Computed values

- (2×1)-reconstructed Si(100) carrying one F on every dimer atom, etch step (*Si)2(*SiF)GeF + HF(g) → (*Si)2GeF2 + *SiHF (HF breaking the Ge-Si dimer bond; Ge in place of the reacting Si atom), A = 1.18 nm² per surface cell: rev-vdW-DF2//r2SCAN+rVV10 (remark: not checked against measurements) E_ads before reaction (negative = bound) -0.38 eV, reaction energy relative to the separated reactants -0.63 eV
- AlMe2Cl adsorbed on the bare GaP(110) surface, 0.80 intact molecules per nm²: r2SCAN+rVV10 (remark: this method missed its lab check) adsorption energy with respect to 1/2 (AlMe2Cl)2(g) -1.09 eV
- AlB2-type vanadium diboride: PBEsol a 2.981 Å, unit-cell parameter c 2.986 Å [observed: a = 2.99, c = 3.054 Å (polycrystal, X-ray diffraction)]
- m-zirconia, beryllium substitutional on zirconium, atoms exchanged with reservoirs of the pure elements: rev-vdW-DF2 with HSE06 band edges (remark: not checked against measurements) midgap formation energy 5.45 eV, q minimizing the formation energy E_f(q) at EF = Eg/2 above the VBM -2 e
- Zr(CH2)(CH3)Cp2 adsorbed on Si-terminated ZrSi2(021) (axes c < a < b): RPBE//rev-vdW-DF2 (remark: the same calculation in rev-vdW-DF2 missed its lab check) formation energy referenced to solid Zr and gas-phase CH₄ and H₂ 12.47 eV
- AuAl₂ (purple plague) in Fm3̄m, C1 fluorite lattice, fully relaxed shear along [100] on the (001) plane: RPBE true shear stress at a shear strain of 14% 3.86 GPa
- AlH(CH₃)Cl* dissociation to Al(CH₃)Cl* + H* on the CoAl(110) surface exposing both Al and Co: r2SCAN+rVV10//rev-vdW-DF2 (remark: this method puts whole depositions too far uphill; the slab's lower magnetic state isn't used) reaction energy relative to isolated adsorbed species, without coadsorbate interactions -0.24 eV
- amorphous Si₃N₄ surface with 4.3 NH₂ nm⁻² and 4.3 NH nm⁻², reaction N-H* + Ru(EtCp)2 → N-Ru(EtCp)* + EtCpH (Ru(EtCp)2 = bis(ethylcyclopentadienyl)ruthenium) at a full inhibitor layer of hexafluoroacetylacetone (enol) (bound by Hhfac + NH2* → C5HO2F6* + NH3; 1.7 per nm²), slab cell with a surface area of 1.16 nm²: r2SCAN+rVV10 (remark: one patch of a glass that a learned potential made; the slab has a lower form) Bader partial charge on the reacting N atom in the transition-state structure -1.60 e, Bader partial charge on the reacting H atom in the transition-state structure 0.29 e, Bader partial charge on the reacting Ru atom in the transition-state structure 0.78 e, Bader partial charge on the reacting C atom in the transition-state structure -0.17 e
- gas-phase dissociation BCl(NMe2) → B(NMe2) + Cl: r2SCAN-D4//ωB97X-D3(BJ) (remark: not checked against measurements) 0 K bond dissociation energy 4.15 eV
- alpha-quartz silica in P3₂21, selenium substitutional on oxygen, charge +1, spin 1/2, about C1 symmetry, nucleus: O with 2 Si at 1.62 Å, 2.88 Å from the atom with the most spin: HSE06 isotropic part of the ¹⁷O hyperfine tensor -11.8 MHz, b(¹⁷O) in A∥ = a + 2b -3.93 MHz, ¹⁷O quadrupole coupling constant -5.36 MHz, EFG asymmetry parameter η 0.22, Voronoi atomic spin population ρ 0.026 electrons, s-orbital spin population in the atom's PAW sphere 0.002 electrons
- gas-phase dissociation ZnH(vinyl) → ZnH + C2H3: ωB97M-V//ωB97X-D3(BJ) (remark: not checked against measurements) 0 K bond dissociation energy 3.46 eV
- rutile-phase TiO₂ containing 1 Al in place of Ti and 1 F in place of O per 8 formula units, lowest-energy configuration in the search, zero-stress geometry, symmetry Cm: r2SCAN+rVV10 (remark: not checked against measurements) effective coordination number of Ti 5.7, maximum deviation of titanium from its ideal crystallographic position 0.22 Å, maximum deviation of oxygen from its ideal crystallographic position 0.08 Å, maximum deviation of fluorine from its ideal crystallographic position 0.09 Å